DFT results

At the DFT (r2SCAN) level, SiS2 (P3221) (at 4.5 GPa) (remark: without LO-TO splitting) shows a top zone-centre optical mode of 568 cm-1. In the lab, SiS2 (bulk chain structure of edge-sharing tetrahedra, Ibam) at ambient pressure shows a highest zone-centre phonon of 630 cm⁻¹ (Raman).
At the hybrid DFT (HSE06) level, WPd2 intermetallic (I4/mmm, #139) (remark: doubtful: it includes the strain energy of another functional's geometry) shows a ΔEf of 0.1 eV atom⁻¹.
At the hybrid DFT (HSE06) level, CrB-type niobium monoboride (Cmcm, #63) (+3% shear strain between [001] and [010]) shows an electronic DOS in a window of about ±0.2 eV centered on the Fermi energy of 0.206 states/eV per atom, a Fermi velocity averaged over the Fermi surface of 6.524 10⁵ m/s, an E_strained − E_unstrained of 6.643 meV atom⁻¹ and a shear stress component of 6.314 GPa.
According to r2SCAN+SOC, W2Ru3Ir3 intermetallic (Amm2, #38) has a ΔEf of -0.3 eV atom⁻¹.
At the DFT (r2SCAN) level, NbRu2Al (Fm-3m) (+0.5% uniaxial strain along [111]) shows an electronic DOS in a window of about ±0.2 eV centered on the Fermi energy of 0.045 states/eV per atom, an E_strained − E_unstrained of 0.371 meV atom⁻¹ and an axial stress under uniaxial loading (tensile positive) of 1.626 GPa.
According to DFT (PBEsol), cesium indium bromide (CsIn4Br5) (I4/m, #87) has a direction-averaged hole mass mh (harmonic mean) of 0.577 mₑ.
According to hybrid DFT (HSE06), Bi1 S6 Sb1 Y2 (Pm, #6) has a calculated direct gap Eg,dir of 1.515 eV.
According to DFT-LDA, HfGeO4 (I41/amd) has a ΔEf of -2.9 eV atom⁻¹.
According to DFT-LDA, mercury hafnium chloride (HgHfCl6) (R-3, #148) has a calculated band gap of 2.0 eV.
At the DFT (PBEsol) level, Mg2Zn3S2Te3 (Imm2) shows an average volume per atom of 26 Å³/atom.
At the mBEEF level, SrMgTl2 (Fm-3m) shows a ΔEf of -0.4 eV atom⁻¹.
At the DFT (r2SCAN) level, gallium antimonate (P2_1/c, #14) shows an average volume per atom of 11 Å³/atom.
According to PBEsol+D3, CdGa2O4 (P-42m) (-1.2% biaxial strain in the (001) plane) has a calculated band gap of 1.4 eV. When unstrained CdGa2O4 (Fd-3m) is measured, the band gap is 3.5 eV (powder, diffuse reflectance).
At the DFT (r2SCAN) level, As1 In1 S4 (I-4, #82) shows an average volume per atom of 26 Å³/atom.
At the DFT (r2SCAN) level, C1 Ge4 (R3m, #160) (+3% biaxial strain in the (0001) plane) (remark: without LO-TO splitting) shows a top zone-centre optical mode of 630 cm-1.
According to PET-OMat-S+D3(BJ) (machine-learned potential), Be1 Mg3 S2 Se1 Te1 (Cm, #8) (-0.8% uniaxial strain along [010]) has an average volume per atom of 23 Å³/atom.